Calculated properties

| Formula | Space group | Case | observed | Method | Remark | Result |
|---|---|---|---|---|---|---|
| IrNi3Sc2 | #166 | - | - | AM05 | - | density of states within about 0.2 eV of the Fermi level 0.946 states/eV per atom |
| MgMoSe4 | #13 | - | - | PBEsol | - | lowest optical phonon at the zone centre (negative if imaginary) 19.75 cm⁻¹ |
| AgInTe2 (silver indium telluride) | #121 | +1% (110) biaxial strain | unstrained AgInTe2 (I-42d): static permittivity 8.1 (300 K, E perpendicular to [111]) | GAM | doubtful | static dielectric constant 10.8 |
| Au2SnZn | #225 | constrained to the MgAu2Sn lattice | - | mBEEF | - | calculated band gap 0.00 eV |
| Al4TiY | #216 | - | - | N12 | without LO-TO splitting | highest zone-center phonon frequency 459 cm-1 |
| CuAu-I-type platinum manganese | - | - | volume 13.79 Å³/atom (diffraction) | LDA | - | volume 13.3 Å³/atom |
| Al2AsGaP2 | #8 | - | - | PBEsol | - | longitudinal speed of sound in a polycrystal 6.444 km/s; transverse speed of sound in a polycrystal 3.650 km/s; elastic Debye temperature 437.2 K |
| Fe2MnPt | #166 | - | - | MACE-MPA-0 (machine-learned potential) | not the ground state | shear modulus (Hill average) 64.94 GPa; Young's modulus (Hill average) 169.2 GPa; elastic constant C11 293.4 GPa; elastic constant C12 96.75 GPa; elastic constant C13 58.66 GPa; elastic constant C33 273.5 GPa |
| ordered Sn1.25Si0.75C | #156 | - | - | r2SCAN | - | density of states within about 0.4 eV of the Fermi level 0.253 states/eV per atom |
| Cd2S2SeSn | #156 | - | - | optPBE-vdW | - | volume 23.5 Å³/atom |
| ordered LiIn0.5Al0.5SeS | #5 | - | - | r2SCAN50 | - | energy of mixing from Li2InAlSe4 and Li2InAlS4 in the I-42m structure 2.749 meV/atom |
| Hf2SbTi | #123 | - | - | PET-OMat-S (machine-learned potential) | - | lowest optical phonon at the zone centre (negative if imaginary) 100.9 cm⁻¹ |
| BrCl5Cs2Si | #107 | - | - | PET-OMat-S+D3(BJ) (machine-learned potential) | - | shear modulus (Hill average) 6.16 GPa; Young's modulus (Hill average) 15.88 GPa; elastic constant C11 21.92 GPa; elastic constant C12 7.10 GPa; elastic constant C13 9.50 GPa; elastic constant C33 17.01 GPa |
| CMgZr2 | #160 | constrained to the MgTi2C lattice | - | HSE06 | - | density of states within about 0.2 eV of the Fermi level 0.573 states/eV per atom; mean Fermi velocity 3.264 10⁵ m/s |
| Al3Au4 | #139 | - | - | vdW-DF-cx | - | density of states within about 0.2 eV of the Fermi level 0.169 states/eV per atom |
| MoRu | #51 | - | - | LDA | - | density of states within about 0.2 eV of the Fermi level 1.202 states/eV per atom |
| alpha-germanium telluride | #160 | -0.5% (0001) biaxial strain | unstrained GeTe (Fm-3m): volume 27.27 Å³/atom (diffraction) | PBEsol | - | volume 26.0 Å³/atom |
| GaIn2Nb3Ru6 | #71 | - | - | r2SCAN+SOC | - | density of states within about 0.4 eV of the Fermi level 0.195 states/eV per atom; energy of mixing from NbRu2Ga and NbRu2In in the Fm-3m structure 7.559 meV/atom |
| BaSrZnSeO6 | F-43m | - | - | mBJ | - | calculated band gap 2.11 eV |
| Ba2Br3H3O3Sr | #146 | - | - | r2SCAN | - | volume 21.2 Å³/atom |
| LuO2Rb | #194 | - | - | B3LYP | - | calculated band gap 5.54 eV |
| Ag2InScO4 | P-3m1 | - | - | LAK | - | calculated band gap 1.49 eV |
| HfZrS4 | P2/m | -2% uniaxial strain along [010] | - | TASK | - | calculated smallest direct gap 1.665 eV |
| AgSc2Si2 | #127 | - | - | PBEsol | - | formation energy -0.72 eV/atom |